NbSi3C2Ge2 in P3m1 by PBEsol => density 5.069 g/cm³, mean distance to the nearest neighbour 2.115 Å, lattice constant a 3.084 Å, lattice constant c 13.78 Å, mean distance from the Nb site to its 10 nearest neighbours 2.910 Å
Mn2NiMgAl4 in No. 47 by PBE => density 4.436 g/cm³, mean distance to the nearest neighbour 2.609 Å, lattice constant a 2.828 Å, lattice constant b 5.636 Å, lattice constant c 7.064 Å, mean distance from the Mg site to its 12 nearest neighbours 2.796 Å
Ga12P6As3BiSb2 in P1 by PBEsol => density 5.130 g/cm³, mean distance to the nearest neighbour 2.405 Å, lattice constant a 8.048 Å, lattice constant b 8.967 Å, lattice constant c 8.982 Å, mean distance from the Ga site to its 4 nearest neighbours 2.464 Å
Tl2Ga2Se3Te in No. 156 by PBE+D3(BJ) => density 6.651 g/cm³, mean distance to the nearest neighbour 2.636 Å, lattice constant a 4.028 Å, lattice constant c 16.22 Å, mean distance from the Tl site to its 4 nearest neighbours 2.696 Å
MnPt2Co in No. 156 by PBEsol (remark: not the ground state) => density 15.38 g/cm³, mean distance to the nearest neighbour 2.536 Å, lattice constant a 2.714 Å, lattice constant c 8.529 Å, mean distance from the Pt site to its 12 nearest neighbours 2.738 Å
CoIr3 in No. 47 by PBEsol => density 19.96 g/cm³, mean distance to the nearest neighbour 2.603 Å, lattice constant a 2.677 Å, lattice constant b 3.723 Å, lattice constant c 5.305 Å, mean distance from the Ir site to its 12 nearest neighbours 2.659 Å
HfTaSi2 in No. 65 by PBE => density 10.29 g/cm³, mean distance to the nearest neighbour 2.641 Å, lattice constant a 3.722 Å, lattice constant b 4.739 Å, lattice constant c 7.607 Å, mean distance from the Ta site to its 12 nearest neighbours 2.879 Å
TiCrS3 in R3c by PBE => density 3.812 g/cm³, mean distance to the nearest neighbour 2.394 Å, lattice constant a 5.959 Å, lattice constant c 16.66 Å, mean distance from the S site to its 4 nearest neighbours 2.417 Å
fluorite-type PtSn2 by PBE => density 10.21 g/cm³, mean distance to the nearest neighbour 2.837 Å, lattice constant a 6.553 Å, mean distance from the Sn site to its 4 nearest neighbours 2.837 Å; vs experiment: a = 6.43 Å (fluorite type (C1), 298 K)
Al2O2Se in No. 139 by PBEsol => density 4.460 g/cm³, mean distance to the nearest neighbour 2.126 Å, lattice constant a 3.424 Å, lattice constant c 10.47 Å, mean distance from the Al site to its 4 nearest neighbours 1.907 Å
MnP-type IrSi in Pnma by PBEsol => density 13.09 g/cm³, mean distance to the nearest neighbour 2.409 Å, lattice constant a 5.539 Å, lattice constant b 3.211 Å, lattice constant c 6.286 Å, mean distance from the Ir site to its 10 nearest neighbours 2.649 Å; vs experiment: density 13.065 g/cm³ (X-ray), a = 5.558, b = 3.211, c = 6.273 Å (diffraction, on the paper's own axes)
ZnTe in No. 181 by PBEsol => density 6.371 g/cm³, mean distance to the nearest neighbour 2.664 Å, lattice constant a 4.266 Å, lattice constant c 9.576 Å, mean distance from the Zn site to its 2 nearest neighbours 2.664 Å; vs experiment: ZnTe (zincblende, F-43m): density 5.639 g/cm³